Computed values

[LDA] rocksalt lithium chloride, 6 GPa: hole conductivity effective mass (directional harmonic mean) = 1.066 m0
[SevenNet-l3i5 (machine-learned potential)] titanium ruthenium oxide (TiRu3O8) (#10) (remark: without LO-TO splitting): highest optical phonon frequency at Γ = 664 cm^-1
[PBEsol] Al4PAs3 (Amm2), +3.6% shear strain between [001] and [010] (remark: without LO-TO splitting): highest optical phonon frequency at Γ = 406 cm^-1
[PBEsol] mercury(II) sulfate (#216), 8 GPa: calculated minimum direct band gap = 2.748 eV
[LDA] gamma-Nb4N3 (I4/mmm), -0.8% biaxial strain in the (001) plane: volume per atom = 11.2 Å^3/atom
[PET-OMat-S (machine-learned potential)] platinum nickel silicide (PtNiSi3) (#156): lowest q = 0 optical phonon frequency ν_opt (minus sign if imaginary) = -29.89 cm^-1
[PBEsol] Cu2TlInSe4 (I-4), +2.4% uniaxial strain along [001]: calculated energy gap = 0.00 eV
[PBEsol] rutile stannic oxide: elastic stiffness constant C44 = 89.09 GPa, ν (Hill average) = 0.300; vs experiment: C44 103 GPa (single crystal, ultrasonic pulse superposition), Poisson's ratio 0.294 (rutile, 298 K, Hill average from single-crystal constants, ultrasonic pulse)
[HSE06@PBE] Ge3Si3N8 (#5), -3% biaxial strain parallel to (001): calculated minimum direct band gap = 4.723 eV
[PET-OMAD-S (machine-learned potential)] TaGeSi (I4mm), -0.75% biaxial strain in the (001) plane: strain-induced change in total energy = 1.563 meV atom⁻¹, average in-plane stress (σxx + σyy)/2 (tensile > 0) = -2.279 GPa
[PET-OMat-S (machine-learned potential)] bunsenite (nickel monoxide) (remark: not the ground state): VRH shear modulus G = 91.71 GPa, modulus of elasticity (Hill average) = 234.9 GPa, elastic stiffness constant C11 = 329.3 GPa, elastic stiffness constant C12 = 103.1 GPa, elastic stiffness constant C44 = 79.67 GPa, ν (Hill average) = 0.281; vs experiment: shear modulus 84 GPa (298 K, fully dense), Young's modulus 231.9 GPa (single crystal, 298 K), C11 344.6 GPa (bunsenite, single crystal, 298 K), C12 125 GPa, C44 105 GPa, Poisson's ratio 0.28 (single crystal, 298 K)
[SevenNet-0 (machine-learned potential)] barium hafnium zirconium oxide (Ba3HfZr2O9) (#65): volume per atom = 15.2 Å^3/atom
[GFN1-xTB (tight binding)] tantalum niobium selenide (TaNb3Se8) (#10), uniaxially strained by -0.75% along [100]: electronic density of states near the Fermi level (within about 0.4 eV) = 1.242 states/eV per atom, strain-induced change in total energy = 0.394 meV atom⁻¹, tension-positive uniaxial stress = -0.774 GPa
[LDA] hafnium tin oxide (Hf3SnO8) (#215): volume per atom = 10.7 Å^3/atom
[r2SCAN] GeTaVS6, sheet: calculated energy gap = 0.27 eV
[PBE] HfTa2N3 (P2/m): electronic density of states near the Fermi level (within about 0.4 eV) = 0.366 states/eV per atom
[PBEsol] hafnium zirconate (#59), [100], [001] shear strain component = +2.25%: strain-induced change in total energy = 0.496 meV atom⁻¹, shearing stress (τ) = 0.648 GPa
[LDA] rocksalt barium monotelluride: VRH shear modulus G = 19.96 GPa, modulus of elasticity (Hill average) = 50.76 GPa, elastic stiffness constant C11 = 92.85 GPa, elastic stiffness constant C12 = 9.08 GPa, elastic stiffness constant C44 = 11.54 GPa
[PBE] hexagonal gadolinium(III) oxide (#164), uniaxially strained by +0.8% along [0001]: largest atomic spin magnetic moment = 6.772 μ_B, strain-induced change in total energy = 0.248 meV atom⁻¹, tension-positive uniaxial stress = 0.922 GPa
[MACE-MPA-0+D3(BJ) (machine-learned potential)] SrCaZr2O6 (P4mm) (remark: without LO-TO splitting): highest optical phonon frequency at Γ = 781 cm^-1
[SevenNet-0 (machine-learned potential)] MnCu2 (Pnma), +4.5% uniaxial strain along [100] (remark: doubtful: it relaxed to a cell whose proportions differ from the given one's by over 8%): strain-induced change in total energy = 5.569 meV atom⁻¹, tension-positive uniaxial stress = 2.729 GPa
[LDA] SnCdS2 (P-6m2) (remark: doubtful: it includes the strain energy of another functional's geometry): heat of formation = -0.28 eV per atom
[PET-OMAD-S+D3(BJ) (machine-learned potential)] magnesium cadmium mercury telluride (Mg2Cd3Hg3Te8) (#16): volume per atom = 32.9 Å^3/atom
[PET-OMat-S (machine-learned potential)] K2OsBr6 (Fm-3m), +2% uniaxial strain along [001]: volume per atom = 32.8 Å^3/atom; vs experiment: unstrained K2OsBr6 (Fm-3m): volume 30.35 Å³/atom (diffraction)